First-principles data

Within MACE-MPA-0 (machine-learned potential), orthorhombic Ba4Li3AgP4 (Imm2) is found to have a shear modulus (Hill average) of 26.48 GPa, a Young's modulus (Hill average) of 66.54 GPa, a highest zone-centre vibration of the computed cell of 319.7 cm⁻¹, an energy of mixing from BaAgP and BaLiP in the P63/mmc structure of -0.597 meV/atom, a Poisson's ratio (Hill average) of 0.256 and a longitudinal speed of sound in a polycrystal of 4.328 km/s.
L21 GdPd2In ((001)-plane biaxial strain: +1%) was studied in HSE (remark: without LO-TO splitting), where its top optical phonon equals 138 cm⁻¹.
Within GGA-PBEsol, tetragonal Al4PNSb2 (P-4m2) is found to have a bulk modulus of 75 GPa.
tetragonal ZrTiO4 (I41md) was studied in HSE, where its computed band gap equals 3.9 eV. In the lab, ZrTiO4 (alloy, Pbcn) shows a band gap of 3.65 eV (diffuse reflectance at room temperature).